First-principles data

HSE06 hybrid DFT predicts that a film, in (11-20) orientation, of vanadium thallium fluoride VTlF2 (about 10 Å thick, orientation given in the ordered crystal's axes, with gallium in place of the outermost thallium) (remark: doubtful) has a density of states within about 0.2 eV of the Fermi level of 0.128 states/eV per atom and a spin polarisation near the Fermi level of 1.28 %.
MS-PBEl predicts that the (110) surface of MgLaCuZn in F-43m (4.9 Å film) has a work function of 2.75 eV.
r2SCAN meta-GGA predicts that the point defect V_C^0 (site 1 of 2) in hexagonal Hf4C3Ge in P63/mmc (48-atom simulation cell) has a mean outward shift of the defect site's first shell of neighbours of 0.103 Å and a largest shift of a host atom of 0.103 Å.
DFT (PBEsol) gives ZnSnPSb in Cc a volume of 26.2 Å³/atom.
r2SCAN meta-GGA predicts that the point defect Cr_Mo in monoclinic niobium molybdenum germanide NbMoGe4 in C2/m (1-in-6 replacement) has a lattice constant a of 8.985 Å, a lattice constant b of 3.338 Å, a lattice constant c of 6.700 Å, a mean distance from the doped site to its 10 nearest neighbours of 2.698 Å and a change in volume per atom of -0.617 %.
MACE-MPA-0 (machine-learned potential) gives the point defect Sb_Mo (site 3 of 4) in triclinic tantalum molybdenum selenide TaMo4Se10 in P1 (1-in-8 replacement) (remark: doubtful: it includes the strain energy of another functional's geometry) a substitution energy of 3.06 eV.
v2-sregTM gives the point defect P_i^0 in tetragonal YNi2GeP in I4mm (25-atom simulation cell) a density of states within about 0.4 eV of the Fermi level of 0.421 states/eV per atom.
DFT (PBEsol) gives a film, in (100) orientation, of barium nickel silicide BaNi2Si (approx. thickness 10 Å, La instead of the outermost Ba) a computed band gap of 0.00 eV.
HSE06 hybrid DFT gives a (10-10) slab of hexagonal Ti-Co-Ga compound Ti3Co2Ga3 in P-62m (11.4 Å thick film) (remark: doubtful: it includes the strain energy of another functional's geometry) a surface energy of 2.52 J/m2.
HSE06 hybrid DFT gives monoclinic Sr2Sn2ZnCdSb4 in Cm a computed band gap of 0.00 eV.
HSE06 hybrid DFT predicts that a neutral Co-on-Si antisite in YCo2Si2 in I4/mmm (25-atom cell, from the pure elements) (remark: doubtful: it includes the strain energy of another functional's geometry) has a defect formation energy of 3.83 eV.
HSE06 hybrid DFT gives a (11-20) slab of rhombohedral potassium bromide KBr3 in R-3m (10.6 Å thick film) a computed smallest direct gap of 3.156 eV.
r2SCAN+rVV10 gives 2H-VS2 a net moment of 0.32 μB/atom.
HISS predicts that the (110) surface of NaO3Cl in P213 (9.3 Å film) (remark: doubtful: it includes the strain energy of another functional's geometry) has a surface energy of 0.25 J/m2.
AM05 predicts that rhombohedral In4AlN3P2 in R3m has a density of states within about 0.4 eV of the Fermi level of 0.090 states/eV per atom.
PET-OMat-S (machine-learned potential) predicts that vacancy-ordered double perovskite Cs2TeCl6 in Fm-3m has a volume of 35.4 Å³/atom. As measured, it has a volume of 31.65 Å³/atom (diffraction).